Within DFT-r2SCAN, lithium oxide (Fm-3m) (external pressure of 12 GPa) is found to have a calculated band gap Eg of 5.93 eV. Experiment gives Li2O (Fm-3m) at ambient pressure a band gap of 8.0 eV.
Within DFT-PBEsol, AuLiS2 (P1) (remark: doubtful) is found to have a reciprocal of the direction-averaged inverse hole effective mass of 1.403 m_e.
Bi2Cd2Te5 (P-3m1) (uniaxial strain ∥ [1-100]: +1.5%) was studied in DFT (LDA) (remark: doubtful), where its density of states within about 0.2 eV of the Fermi energy equals 0.096 states/eV per atom.
Zn3PbTe4 (P3m1) was studied in DFT-PBE, where its reciprocal of the direction-averaged inverse hole effective mass equals 0.361 m_e.
Within DFT-PBEsol, a sheet of CuO (on the lattice of SnO) is found to have a density of states within about 0.2 eV of the Fermi energy of 1.248 states/eV per atom.
γ-triphosphorus pentanitride (Imm2) (-1.2% isotropic strain within the (001) plane) was studied in PBE+D3(BJ), where its calculated band gap Eg equals 2.54 eV. Measurements on P3N5 (amorphous) find an optical gap of 5.1 eV (film, approximate value).
Within DFT-PBE, ordered Mg0.25Hg0.25Zn0.5O (P3m1) (shear strain of +6.75% between the [0001] and [1-100] directions) (remark: without LO-TO splitting) is found to have a maximum zone-center phonon frequency (no LO-TO splitting) of 556 cm-1.
ordered GaSe0.5S0.5 (P63mc) was studied in PBEsol+D3, where its calculated minimum direct band gap equals 1.157 eV.
W2MoO9 (Cmmm) (+3% strain along [001], no Poisson relaxation) was studied in PET-OMat-S (machine-learned potential), where its energy relative to the unstrained structure equals 20.55 meV per atom and its uniaxial stress (tension positive) equals 13.49 GPa.
ordered In0.8Al0.2P0.4Sb0.6 (Imm2) (-0.5% isotropic strain within the (001) plane) was studied in DFT-r2SCAN, where its calculated band gap Eg equals 0.34 eV.
Within DFT-PBE, ordered InGa0.5Al0.5O3 (Cm) (+2% isotropic strain within the (001) plane) is found to have a unit-cell parameter a of 12.99 angstrom, a b of 3.286 angstrom, a cell length c of 6.046 angstrom, a crystal density of 5.584 g/cm3, an average distance from each atom to its closest neighbor of 1.942 angstrom and a min. O–1NN distance of 1.838 angstrom.
Within DFT-PBE, InBSb2 (R3m) (remark: without LO-TO splitting) is found to have a maximum zone-center phonon frequency (no LO-TO splitting) of 510 cm-1.
Within DFT-PBE, a sheet of GeSe (+1.6% uniaxial strain in its plane, at right angles to a shortest lattice vector) (remark: doubtful) is found to have a reciprocal of the direction-averaged inverse hole effective mass of 1.700 m_e.
Within revPBE, hexagonal Sb2Te (+0.5% isotropic strain within the (0001) plane) (remark: doubtful) is found to have a density of states within about 0.2 eV of the Fermi energy of 0.081 states/eV per atom.
Within DFT-PBEsol, VNbSiGe (Pmm2) (external pressure of 10 GPa) is found to have a density of states within about 0.2 eV of the Fermi energy of 0.457 states/eV per atom.
Within MACE-MPA-0 (machine-learned potential), InSc6N7 (R-3m) is found to have a lowest Γ-point phonon frequency excluding acoustic modes (imaginary reported as negative) of 76.80 cm-1.
Within PET-OMat-S (machine-learned potential), Mn2SSe (C2/m) (-0.8% uniaxial strain along [001]) is found to have an energy relative to the unstrained structure of 0.193 meV per atom and a uniaxial stress (tension positive) of -0.435 GPa.
Within DFT-PBE, SnS2 (I-42d) (+2.4% biaxial strain in the (001) plane) is found to have a calculated band gap Eg of 1.92 eV. As measured, unstrained SnS2 (2H) has a band gap of 2.18 eV.
Within DFT-PBE, Cu2Te (Fm-3m) (at 3 GPa) (remark: doubtful) is found to have a density of states within about 0.2 eV of the Fermi energy of 0.043 states/eV per atom.
ordered Sn0.5Si0.5O2 (Cmmm) was studied in DFT-HSE06, where its calculated band gap Eg equals 3.69 eV.
GaInZn2O5 (P63/mmc) was studied in SevenNet-l3i5 (machine-learned potential), where its formation energy equals -1.60 eV per atom.
BiNb6Sb (Pm-3) was studied in PET-MAD-S 1.6 (machine-learned potential), where its isotropic aggregate VP equals 5.127 km/s, its transverse sound velocity vt of the polycrystalline aggregate equals 2.888 km/s and its Debye temperature derived from elastic moduli equals 359.4 K.
CuHFCl (R3m) was studied in PBE+D3(BJ) (remark: doubtful), where its cell length c equals 16.27 angstrom.
Within HSE06@PBE, ordered Mg0.5Zn0.5Se (R3m) is found to have a calculated minimum direct band gap of 2.635 eV.